Mn3PtN (manganese platinum nitride) (P-4m2) / MS-B86bl / magnetic moment per atom: 0.00 μ_B/atom
Mn2Al2Ge (manganese aluminum germanide) (P-3m1) / r2SCAN meta-GGA / magnetic moment per atom: 1.03 μ_B/atom
Ti-Cu-Al compound Ti2CuAl3 (R-3m) / HSE06 hybrid DFT / magnetic moment per atom: 0.32 μ_B/atom
Cr1 Si1 Te3 (R-3), ε_[1-100] = +2.4%, uniaxial / rVV10 / magnetic moment per atom: 0.60 μ_B/atom [observed: unstrained Cr1 Si1 Te3 (R-3): saturation moment per atom 0.56 μB (single crystal, 2 K, vibrating sample magnetometry)]
Co2FeCu7 (Pm) / r2SCAN meta-GGA / magnetic moment per atom: 0.65 μ_B/atom
SnVAsO6 (P312) / r2SCAN+rVV10 (remark: not the ground state) / magnetic moment per atom: 0.22 μ_B/atom
CuAu-type NiPt / r2SCAN meta-GGA / magnetic moment per atom: 0.64 μ_B/atom [observed: Ni0.5Pt0.5 (alloy, Fm-3m): saturation moment per atom 0.22 μB (average moment per atom)]
Pt7Ni2 (P-31m) / HSE06 hybrid DFT / magnetic moment per atom: 0.52 μ_B/atom